Simulation summary

We ran PBE on Y2TaNbO8 in C2 ((001)-plane biaxial strain: -2%) (remark: doubtful) and found that its mean electron mass is 1.59 electron masses. We ran PBEsol on GeSi2O6 in C222 (uniaxial [001] strain of +3%) and found that its mean electron mass is 0.54 electron masses. When ordered Zr0.5Ti0.5O2 in P-4m2 is calculated with LDA (remark: doubtful), the mean electron mass is 0.94 electron masses. When RuFeSe4 in P2/m is calculated with LDA (remark: doubtful: the gap is so narrow that the bands may be inverted), the mean electron mass is 1.27 electron masses. When HfZrTi2O8 in C222 ((100)-plane biaxial strain: +2%) is calculated with PBE (remark: doubtful), the mean electron mass is 0.86 electron masses. We ran PBE on ordered Cd0.5Zn0.5Te in P-4m2 (uniaxial strain ∥ [001]: +1.6%, transverse dimensions constant) and found that its mean electron mass is 0.06 electron masses. When ordered W0.75Mo0.25Se2 in Pmm2 ((010)-plane biaxial strain: -0.75%) is calculated with GFN1-xTB (tight binding), the mean electron mass is 0.62 electron masses. We ran rVV10 on CaGeMoO6 in P312 (on the lattice of SrGeMoO6) and found that its mean electron mass is 0.76 electron masses. When InScO3 in R32 is calculated with LDA, the mean electron mass is 0.36 electron masses. When InY2AlN4 in P3m1 ((0001)-plane biaxial strain: -1%) is calculated with PBEsol, the mean electron mass is 0.18 electron masses. When LaAgSeTe in R3m is calculated with r2SCAN+D3(BJ) (remark: doubtful: the cell's symmetry or starting geometry may have kept it from a lower structure), the mean electron mass is 0.64 electron masses. As measured, GaN (P63mc) has an electron mass of 0.22 m_e (300 K, experimental literature value). When hexagonal GaN is calculated with GLLB-SC, the mean electron mass is 0.19 electron masses. When YNbO4 in P21/c ((100) in-plane biaxial strain of -1.5%, no out-of-plane cell relaxation) is calculated with PBEsol (remark: doubtful), the mean electron mass is 0.64 electron masses. We ran PBE on ordered Hf0.25Zr0.75O2 in Amm2 ((001)-plane biaxial strain: -3%) and found that its mean electron mass is 0.93 electron masses. When Hf3Zr3N4O6 in Cm is calculated with r2SCAN (remark: doubtful), the mean electron mass is 0.96 electron masses. We ran PBE on Pb2HfSnO6 in Pmm2 and found that its mean electron mass is 0.44 electron masses. When Y2In3AlN6 in Cm is calculated with LDA, the mean electron mass is 0.09 electron masses. When In4Ga4SSe7 in P3m1 is calculated with LDA, the mean electron mass is 0.10 electron masses. When Lu3AsSe3 in R3m is calculated with revPBE, the mean electron mass is 0.54 electron masses. When MgZnGe2O6 in R3 (+1.2% uniaxial strain along [11-20]) is calculated with mBJ, the mean electron mass is 0.38 electron masses. Experimentally, unstrained Te (P3121) has an electron mass of 0.08 m_e. We ran PBE on trigonal Te ((10-10)-plane biaxial strain: -1.5%) (remark: doubtful: the gap is so narrow that the bands may be inverted) and found that its mean electron mass is 0.23 electron masses. We ran PBEsol on In2AlN3 in P-3m1 (uniaxial [11-20] strain of +2.4%) and found that its mean electron mass is 0.13 electron masses. When Ge2SSe in P21/m (+3.6% biaxial strain in the (001) plane, other dimensions held) is calculated with PW91, the mean electron mass is 0.29 electron masses. We ran PBEsol on K3Na3Li6As4 in Cm and found that its mean electron mass is 0.14 electron masses.